Calculations on the Re-Fe-In compound ReFe2In (space group Fm-3m, no. 225) (in the unit cell of MnFe2In) with WC yield a near-Fermi-level density of states (DOS, window half-width ≈ 0.2 eV) of 1.010 states/eV per atom, an average electron speed at the Fermi level of 2.122 10⁵ m/s, a spin polarisation of the electronic states near the Fermi level of 56.79 % and a highest spin magnetic moment among all atomic sites of 0.956 μ_B. Calculations on the magnesium cadmium tungsten oxide MgCd2WO6 (space group R3, no. 146) (under +1.5% shear between [0001] and [11-20]) with PET-MAD-S 1.6 (machine-learned potential) yield an E_strained − E_unstrained of 0.520 meV/atom and a shear stress τ of 0.989 GPa. Calculations on the strontium tantalum oxide SrTa2O6 (space group P-31m, no. 162) with DFT (r2SCAN) yield an atomic volume of 14.5 Å3/atom. When SrTa2O6 (Pnma) is measured, the volume is 13.12 Å³/atom (diffraction). With DFT (r2SCAN), we obtain for Mo2CrMn3 (space group R-3m) (+0.5% biaxial strain in the (0001) plane) a lowest q = 0 optical phonon frequency ν_opt (minus sign if imaginary) of 135.1 cm⁻¹. Calculations on the titanium telluride Ti3Te (space group Cmcm, no. 63) with DFT (r2SCAN) yield a D_calc of 6.088 g/cm^3, a mean nearest-neighbour (NN) spacing of 2.688 Å, a cell parameter a of 3.526 Å, a cell parameter along the b axis of 9.953 Å, a c-axis length of 8.432 Å and an average of the 9 shortest interatomic distances from the Te site of 2.763 Å. Calculations on the strontium magnesium silicide SrMg3Si2 (space group Pn-3m, no. 224) with hybrid DFT (HSE06) yield a calculated band gap of 0.45 eV. Calculations on LaCu2InO4 (space group P-3m1) (-1.5% biaxial strain in the (0001) plane) with r2SCAN+rVV10 yield an E_strained − E_unstrained of 3.542 meV/atom and an average in-plane normal stress (+ tensile, − compressive) of -2.417 GPa. Calculations on NaRhCl6 (space group R-3) with WC yield a near-Fermi-level density of states (DOS, window half-width ≈ 0.2 eV) of 0.876 states/eV per atom, a VRH shear modulus G of 7.84 GPa, a polycrystalline Young's modulus (Hill) of 21.23 GPa, an elastic constant C11 of 37.62 GPa, an elastic constant C12 of 17.49 GPa and an elastic constant C13 of 15.76 GPa. With HSE06+D3, we obtain for Al4SeS3Cl4 (space group P1, no. 1) a mean bond length at the Se site for 3-fold coordination of 2.418 Å. With RS-DDH, we obtain for Tl2YLaTe3S (space group Pm, no. 6) a calculated band gap of 1.69 eV. Calculations on the barium titanium tantalum oxide Ba2TiTaO6 (space group Fm-3m, no. 225) with hybrid DFT (HSE06) yield an atomic volume of 13.1 Å3/atom. With r2SCAN+D3(BJ)-ATM, we obtain for GaNb2C MAX phase (+1.6% (10-10) biaxial strain) a near-Fermi-level density of states (DOS, window half-width ≈ 0.2 eV) of 0.421 states/eV per atom, an E_strained − E_unstrained of 7.948 meV/atom and an average in-plane normal stress (+ tensile, − compressive) of 5.526 GPa.